| Compound | Symmetry | System | Theory | Remark | Result | experiment |
|---|---|---|---|---|---|---|
| Ti5CuNi2 | P42/mmc | - | HSE | - | near-Fermi-level density of states (DOS, window half-width ≈ 0.4 eV) 1.108 states/eV per atom | - |
| TiLa$_{2}$N$_{2}$Se$_{2}$ | #139 | - | SCAN+rVV10 | - | formation enthalpy -2.08 eV per atom | - |
| V2Nb2Ge3 | R-3m | on the lattice of Ti2Nb2Ge3 | r²SCAN | - | mean distance to the closest neighbouring atom 2.595 Å; mean distance between the vanadium site and the 6 closest atoms 2.616 Å | - |
| GeSe | #221 | - | WC | - | near-Fermi-level density of states (DOS, window half-width ≈ 0.2 eV) 0.579 states/eV per atom; mean Fermi velocity ⟨v$_{F}$⟩ 8.064 10⁵ m/s | - |
| Pb2Zn5S4Se3 | R3m | - | r²SCAN | - | formation enthalpy -0.73 eV per atom | - |
| GaSbO$_{4}$ | #1 | - | GGA-PBEsol | - | V/N 12.6 Å³/atom | - |
| MnIr7 | I4/mmm | - | r²SCAN | - | near-Fermi-level density of states (DOS, window half-width ≈ 0.4 eV) 0.906 states/eV per atom; highest spin moment of any atom 3.688 μ_B | - |
| BeHgZn2Se4 | R3m | +1% uniaxial strain along [0001] | HSE | - | calculated E$_{gap}$ 1.26 eV | - |
| L12 GaFe$_{3}$ | - | UUD spin structure | SOGGA | - | near-Fermi-level density of states (DOS, window half-width ≈ 0.2 eV) 1.221 states/eV per atom; mean Fermi velocity ⟨v$_{F}$⟩ 1.830 10⁵ m/s; spin polarisation near the Fermi level 5.82 %; highest spin moment of any atom 1.914 μ_B; ΔE vs. the FM-start solution 237.5 meV per Fe atom | GaFe3 (Fm-3m): ordered moment 1.5 μB (for Fe, 298 K, site A) |
| cubic ZrO2 | Fm-3m | - | LDA | - | V/N 10.6 Å³/atom | volume 10.99 Å³/atom (diffraction) |
| Al$_{7}$Sb$_{5}$As$_{2}$ | #160 | under biaxial strain of +1% in the (0001) plane | r²SCAN | - | perpendicular strain ε$_{⊥}$ along the (0001) normal -0.498 % | - |
| BiIn | #129 | under biaxial strain of +1.5% in the (100) plane | WC | - | near-Fermi-level density of states (DOS, window half-width ≈ 0.2 eV) 0.283 states/eV per atom; mean Fermi velocity ⟨v$_{F}$⟩ 6.597 10⁵ m/s | - |
| MoIn | #129 | - | PBEsol+DMFT | - | largest persistent d-electron local moment in the paramagnet 0.080 μ_B; maximum short-time (τ = 0) d-shell moment 1.764 μ_B; m*/m$_{band}$ 1.108 | - |
| BaCuPS4 | I-4 | +1.5% biaxial strain in the (001) plane | r²SCAN | - | strain energy E$_{s}$ 1.343 meV per atom; average in-plane stress (tensile positive) 0.585 GPa | - |
| MnMg$_{7}$O$_{8}$ | #123 | uniaxial ε_[110] = +1%, ε$_{⊥}$ = 0 | GGA-PBEsol | - | optical reflectance for 589 nm light 9.750 %; optical constant n at 589 nm 1.908; imaginary part of the refractive index at 589 nm 0.002; optical constant n at 193 nm 2.006; imaginary part of the refractive index at 193 nm 0.497 | - |
| Zn2OCl2 | Fddd | - | r2SCAN0 | - | calculated E$_{gap}$ 5.01 eV | - |
| Al$_{5}$RuCuCo$_{2}$Pt | #8 | +1.5% axial strain in the [010] direction | GGA-PBEsol | - | calculated E$_{gap}$ 0.00 eV | - |
| C$_{28}$H$_{12}$F$_{4}$N$_{4}$O$_{2}$S$_{2}$ | #2 | at a pressure of 4 GPa | HSE06+D3(BJ) | doubtful | hole effective mass m$_{h}$* harmonically averaged over directions 0.882 mₑ | - |
| α-PbO2-type SnO$_{2}$ | - | (100) in-plane biaxial strain of -4.5%, no out-of-plane cell relaxation | SOGGA | - | electron effective mass m* 0.22 mₑ | unstrained SnO2 (P42/mnm): electron mass 0.3 m_e (density-of-states) |
| Zr$_{4}$VS$_{6}$Se$_{4}$ | #156 | - | HISS | - | net magnetization 0.07 μB/atom | - |
| ordered YCuSe$_{0.75}$S$_{0.25}$Te | #6 | - | GGA-PBEsol | - | wavenumber of the lowest-lying optical phonon at the Brillouin zone centre (negative if imaginary) 26.91 cm⁻¹ | - |
| Ni$_{2}$PtCo$_{3}$W$_{2}$ | #25 | -1.5% axial strain in the [001] direction | GGA-PBEsol | - | near-Fermi-level density of states (DOS, window half-width ≈ 0.2 eV) 0.799 states/eV per atom; strain energy E$_{s}$ 2.517 meV per atom; tension-positive uniaxial stress -4.378 GPa | - |
| TiTaCr4 | F-43m | - | r²SCAN | - | near-Fermi-level density of states (DOS, window half-width ≈ 0.2 eV) 0.565 states/eV per atom | - |
| M'-LuTaO4 | P2/c | +0.75% biaxial strain in the (010) plane | r²SCAN | - | hole effective mass m$_{h}$* harmonically averaged over directions 1.681 mₑ; median optical transition energy 9.231 eV; strain energy E$_{s}$ 1.300 meV per atom; average in-plane stress (tensile positive) 2.762 GPa | - |